Experiment gives Pt3Ti (Pm-3m) a volume of 14.80 Å³/atom (diffraction). When L12 Pt3Ti is calculated with HSE06 hybrid DFT, the atomic volume is 15 Å^3/atom.
When NbGe2 (Fddd) is calculated with r2SCAN meta-GGA (remark: without LO-TO splitting), the highest Γ-point phonon frequency is 277 cm⁻¹.
When PdLa2Si (Amm2) (with the lattice vectors of La2CuSi) is calculated with r2SCAN meta-GGA, the electrical resistivity at 300 K is 149 μΩ-cm.
When 1T-HfS2 is calculated with PET-MAD-S 1.6+D3(BJ) (machine-learned potential), the atomic volume is 22 Å^3/atom.
When NiNb (P4/mmm) is calculated with HISS, the lowest optical phonon frequency at Γ (imaginary shown as negative) is 185.9 cm⁻¹.
We ran SevenNet-l3i5 (machine-learned potential) on SnZnCs2 (Cmcm) (remark: doubtful: it relaxed to a cell whose proportions differ from the given one's by over 8%) and found that its atomic volume is 45 Å^3/atom.
When La2Al2SeS3 (Pm) is calculated with PET-OMat-S (machine-learned potential), the bulk elastic modulus is 56 GPa.
When LiFeCl6 (P-1) (on the lattice of LiRuCl6) is calculated with PBEsol+DMFT, the largest paramagnetic-state d-shell local moment at long times is 3.170 Bohr magnetons and the max. instantaneous d moment is 3.403 Bohr magnetons.
We ran LAK on TiPt4Al (Cmmm) (+3% biaxial strain in the (001) plane) and found that its theoretical bandgap energy is 0.0 eV.
We ran DFT (PBEsol) on HfMoGe (Pnma) (-1% biaxial strain in the (010) plane) and found that its density of states N(E) averaged over approximately E_F ± 0.4 eV is 0.452 states/eV per atom, its total energy per atom referenced to zero strain is 2.672 meV/atom and its ⟨σ_∥⟩ (tension positive) is -2.595 GPa.
We ran DFT (PBEsol) on Lu3LaO6 (Pmn2_1) (under biaxial strain of +2% in the (100) plane, other dimensions fixed) (remark: without LO-TO splitting) and found that its highest Γ-point phonon frequency is 566 cm⁻¹.
We ran r2SCAN meta-GGA on Cs4RbCuO2S (P4/mmm) and found that its atomic volume is 34 Å^3/atom.
When Heusler GaFe2Cr (Fm-3m) is calculated with r2SCAN-L, the density of states N(E) averaged over approximately E_F ± 0.2 eV is 0.853 states/eV per atom, the average band velocity magnitude at E_F is 1.269 10⁵ m/s, the near-E_F spin polarization is 94.68 % and the maximum site-projected spin moment is 1.307 Bohr magnetons.
When TiN (rock-salt (B1), Fm-3m) is measured, the band gap is 0 eV (a metal, no gap). We ran HSE06 hybrid DFT on TiN (P6_3/mmc) (optimized from the NiAs prototype) and found that its theoretical bandgap energy is 0.0 eV.
We ran DFT (PBEsol) on Mg2HgZn2Se5 (I-4m2) (at 1 GPa) and found that its lowest optical phonon frequency at Γ (imaginary shown as negative) is 26.51 cm⁻¹.
When V2HfTaN4 (Pmm2) (with the lattice vectors of TaNbV2N4) is calculated with DFT (PBEsol), the electrical resistivity at 300 K is 32 μΩ-cm.
When As4Se5 (P21/m) is calculated with rVV10, the lowest optical phonon frequency at Γ (imaginary shown as negative) is 17.76 cm⁻¹.
In experiments on VB2 (P6/mmm), the volume is 7.82 Å³/atom (diffraction). We ran DFT (PBEsol) on VB2 (R-3m) and found that its atomic volume is 8 Å^3/atom.
When Hg5Se2Te3 (R3m) (+1.5% strain applied along the [1-100] axis) is calculated with Stillinger-Weber (force field) (remark: without LO-TO splitting), the highest Γ-point phonon frequency is 205 cm⁻¹.
We ran r2SCAN+D3(BJ) on PdRb2F6 (P-3m1) (under 5 GPa) and found that its theoretical minimum direct band gap is 2.746 eV.
We ran DD-r2SCANH on Na2ScO6I (R-3) and found that its theoretical minimum direct band gap is 5.964 eV.
When Bi6In3Ca2Sr (C2/m) is calculated with HSE06 hybrid DFT, the formation energy from the elements is -0.4 eV per atom.
We ran r2SCAN meta-GGA on Ba2Ni3S5 (Cmmm) and found that its density of states N(E) averaged over approximately E_F ± 0.2 eV is 0.351 states/eV per atom, its near-E_F spin polarization is -47.15 % and its maximum site-projected spin moment is 1.181 Bohr magnetons.
When Ge4SSeTe2 (R3m) (under 6 GPa) is calculated with r2SCAN meta-GGA, the cell length a is 3.942 Å, the unit-cell edge length c is 39.26 Å, the mass per unit volume is 6.191 g cm⁻³, the average distance from each atom to its closest neighbor is 2.680 Å, the minimum first-shell distance around Ge is 2.562 Å and the maximum distance from Ge to its first-shell neighbors is 3.024 Å.
When BiLaLi2SeS3 (Pm) is calculated with DFT (PBEsol), the bulk elastic modulus is 42 GPa.
When ScInW2O8 (P-3m1) (at 8 GPa) is calculated with HSE06 hybrid DFT, the theoretical bandgap energy is 3.1 eV.
When BaTa2O6 (P-31m) (+1.5% biaxial strain in the (11-20) plane) is calculated with r2SCAN meta-GGA, the atomic volume is 16 Å^3/atom.
We ran DFT (PBEsol) on CaSc2ZrO6 (R3) (at 7.5 GPa) and found that its atomic volume is 12 Å^3/atom.
When GaPt2Hf (P6_3/mmc) (biaxially strained by -0.75% in the (11-20) plane) is calculated with PET-OMAD-S (machine-learned potential) (remark: without LO-TO splitting), the highest Γ-point phonon frequency is 223 cm⁻¹.
When ZnRb2F4 (I4/mmm) (with the lattice vectors of Rb2CdF4) is calculated with MACE-MPA-0 (machine-learned potential), the lowest optical phonon frequency at Γ (imaginary shown as negative) is -39.22 cm⁻¹.
When RuNiRh (I4mm) is calculated with SevenNet-0 (machine-learned potential), the lowest optical phonon frequency at Γ (imaginary shown as negative) is 100.0 cm⁻¹.
We ran r2SCAN+SOC on orthorhombic ScLaO3 (Pnma) (biaxially strained by +0.8% in the (001) plane) and found that its total energy per atom referenced to zero strain is 1.423 meV/atom and its ⟨σ_∥⟩ (tension positive) is 2.117 GPa.